Simulation summary

At the HSE06 with spin-orbit coupling where it matters, at 300 K level, IrSbS in Pca2₁ shows a valence-band DOS effective mass md* from HSE06 of 1.55 m_e.

According to DFT (r2SCAN), Ag8Cd16AuAl7O32 in C2 has a B0 of 73 GPa.

According to DFT (r2SCAN), Hf₁₅NbO₃₂ in P1 has an atomic volume of 9.9 Å³/atom.

According to DFT (r2SCAN), the (0001) surface of V4Ga2CN in P-3m1 has an E_surf of 2.52 J m-2.

According to r2SCAN+rVV10, Sc5W2C7 in Cmmm has an atomic volume of 12.5 Å³/atom.

According to r2SCAN+rVV10, against HSE06's band edges, the point defect Cᵢ in B1 lead sulfide has a donor level below the CBM of 0.53 eV, an acceptor transition level relative to the valence band maximum of 0.70 eV and an energy separation between the deepest defect level and the nearest band edge of 0.28 eV.

At the DFT (r2SCAN) level, Sc₄HfN₅ in C2/m shows a calculated electronic band gap of 0.00 eV.

At the r2SCAN+D4 level, (HNO₃)(XeF₂) in Pnma shows a B0 of 12 GPa.

At the r2SCAN+rVV10 level, PtSe in P42/mmc shows a formation energy per atom of -0.33 eV/atom.

At the DFT (r2SCAN) level, Lu7Y8VO16(O2)8 in Cm shows a formation energy per atom of -3.12 eV/atom.

At the hybrid DFT (HSE06) level, spinel Y2MgS4 in Fd-3m shows a calculated minimum vertical gap between the valence and conduction bands of 2.77 eV and a bandgap calculated with spin–orbit coupling (SOC) of 2.73 eV. When Y2MgS4 (phase not stated) is measured, the band gap is 2.38 eV (monoclinic).

At the DFT (r2SCAN) level, ordered Cd₀.₆Zn₀.₄Te₀.₂Se₀.₈ in Imm2 shows an atomic volume of 27.2 Å³/atom.

At the HSE06+D3 level, HgAu2GeSe3S in Cm shows a calculated minimum vertical gap between the valence and conduction bands of 0.96 eV, a bandgap calculated with spin–orbit coupling (SOC) of 0.87 eV, a theoretical density of 8.20 g cm⁻³ and a decomposition energy (negative if stable) of 109 meV per atom.

According to DFT (r2SCAN), the (11-3) surface of low-temperature monoclinic BaBiO3 in P21/c has an E_surf of 0.68 J m-2.

At the the study of adsorption in HSE06+D4 (starting from r2SCAN's structures) level, La₃MgN(100) surface in Pm3̄m (remark: on one of two sides that nearly tie) shows a hydrogen adsorption energy E_ads at the HSE06-D4 level of -0.98 eV.

According to DFT (r2SCAN), Y₄Ag in I4/m has a largest site-resolved magnetic moment of 0.08 μB, a volume magnetization μ0M of 0.00 T, a magnitude of the spin polarization at the Fermi level of 0.00 % and a FM stabilisation energy against the most favourable competing order of -7 meV per magnetic atom.

According to DFT (r2SCAN), NaTlBi(001) surface in C2/m (remark: on (001), next to Bi, Na and Tl) has a r2SCAN H₂(g) dissociative chemisorption barrier of 1.653 eV, a H₂ dissociated-state energy with the fragments next to each other (r2SCAN meta-GGA) of 1.23 eV and a r²SCAN transition state energy for dissociative chemisorption of H₂ of 1.65 eV.

At the DFT (r2SCAN) level, Tm₃Al₄ in Cmcm shows a formation energy per atom of -0.44 eV/atom.

At the DFT (r2SCAN) level, marcasite-type chromium diantimonide shows a largest site-resolved magnetic moment of 3.10 μB, a volume magnetization μ0M of 0.00 T, a magnitude of the spin polarization at the Fermi level of 0.00 % and a FM stabilisation energy against the most favourable competing order of -71 meV per magnetic atom. Measurements on CrSb2 (Pnnm) find an ordered moment of 1.94 μB (marcasite/loellingite type, for Cr, 4 K, neutron diffraction). Measurements on CrSb2 (I4/mcm) find a saturation moment per atom of 0.4 μB (saturation moment).

According to DFT (r2SCAN), PtVO₄ in I4₁md has a theoretical density of 8.30 g cm⁻³, a decomposition energy (negative if stable) of 36 meV per atom and a cohesive energy (E_coh) of 5.27 eV/atom.

At the r2SCAN0 level, Ca₁₆Zr₁₅RuO₄₈ in P1̄ shows a calculated electronic band gap of 3.41 eV.

According to r2SCAN+rVV10, metaarsenous acid in Pna2₁ has a depth of the hole polaron level of 1.44 eV and a self-trapping energy EST of a hole of 0.247 eV.

According to r2SCAN+rVV10, epsilon-Cu₃Sn in Pmmn has a formation energy per atom of 0.01 eV/atom. Experiment gives it a formation enthalpy of -32.8 kJ/mol (orthorhombic Cu3Ti type).

According to hybrid DFT (HSE06), Sb₂O₂Te in I4/mmm has a calculated electronic band gap of 0.00 eV.

At the r2SCAN+rVV10 level, BeZnGe₂As₄ in I4̄2m shows an elongation of the equilibrium crystal habit of 1.02, an ECS flatness of 1, a relative area of the most exposed facet family in the Wulff construction of 48 %, a weighted surface energy of the Wulff shape of 0.971 J m-2, a formation energy ΔEf for a 5 nm crystallite of -0.056 eV/atom and a sphericity of the equilibrium crystal shape of 0.95.

According to hybrid DFT (HSE06), CaFeO2 in P-421m has an atomic volume of 12.8 Å³/atom. When CaFeO2 (P4/mmm) is measured, the volume is 12.69 Å³/atom (diffraction).

According to DFT (r2SCAN), NdFe₁₂B₆(022̄1) surface in R3̄m has a r2SCAN molecular adsorption energy of H₂O of -0.84 eV.

According to DFT (r2SCAN), the (110) surface of chalcopyrite MgSiAs2 in I-42d (remark: on (110), next to As and Mg) has an Ea(H₂* dissociation, r2SCAN) of 0.87 eV, a r2SCAN H₂(g) dissociative chemisorption barrier of 0.754 eV, a H₂ dissociated-state energy with the fragments next to each other (r2SCAN meta-GGA) of 0.76 eV and a r²SCAN transition state energy for dissociative chemisorption of H₂ of 0.75 eV.

At the r2SCAN+rVV10 level, ScGe₃Te₆ in P2₁/m shows a magnetic moment per atom of 0.00 μB per atom.

At the hybrid DFT (HSE06) level, NdTa₃O₉ in P2₁/m (remark: 4f levels left out) shows a calculated electronic band gap of 4.79 eV.

At the GW (G₀W₀@r2SCAN) level, In4As3P in Pmm2 (start: r²SCAN) shows a calculated electronic band gap of 0.57 eV.

According to DFT (r2SCAN), the (131) surface of Ti3GeN in Cmcm has an E_surf of 2.10 J m-2.